Formula  Symmetry  Case  Functional  Remark  Calculated band gap [eV]  lab value
Zr2InTe3  P-3m1  -  TPSS  -  0.00  -
SiGe3O8  Pmmm  -  HSE06@PBE  -  3.89  -
Na2IrO3  C2/m  -1.5% biaxial strain in the (001) plane  GGA-PBE  -  0.00  unstrained Na2IrO3 (monoclinic layered honeycomb, C2/m): band gap = 0.34 eV (single crystal, 130 K, angle-integrated photoemission with in-situ potassium deposition)
K2TaNbO6  Amm2  -  HSE06@PBE  -  5.88  KTa0.5Nb0.5O3 (alloy): band gap = 3.6 eV
SrMgHfTiO6  Pmm2  -  GGA-PBEsol  -  2.58  -
lithium monoarsenide  P4/mmm  -  LDA (VWN)  -  0.00  -
MgCdGa2Al2O8  Imm2  -2% uniaxial strain along [100]  MS2  -  3.03  -
Zn6SSe4Te  P3m1  -  HSE03  -  1.13  -
α-Ga2O3  R-3c  -  HSE  -  4.12  band gap = 5.1 eV (α, corundum)
MgZnTe2  P3m1  -  PBE0  -  2.93  -
Sc2AlP3  P-6m2  -  rSCAN  -  0.00  -
gamma-germanium monotelluride  Pnma  +6.75% shear strain between [001] and [010]  DFT-LDA  doubtful  0.28  unstrained GeTe (distorted rock salt, R3m): band gap = 0.6 eV